When L21 Co2TaGa is calculated with DFT (r2SCAN), the volume is 12.9 Å³ per atom. In experiments on it, the volume is 12.99 Å³/atom (diffraction).

We ran r2SCAN+rVV10 on TaSbO4 [Pbcn, orthorhombic] and found that its volume is 13.8 Å³ per atom. In the lab, TaSbO4 (Pnna) shows a volume of 13.37 Å³/atom (diffraction).

When Lu(SeO3)Cl [Pnma] is calculated with hybrid DFT (HSE06), the volume is 18.1 Å³ per atom.

We ran DFT (r2SCAN) on CaRh6GeP3 [P-6m2, hexagonal] and found that its volume is 14.4 Å³ per atom.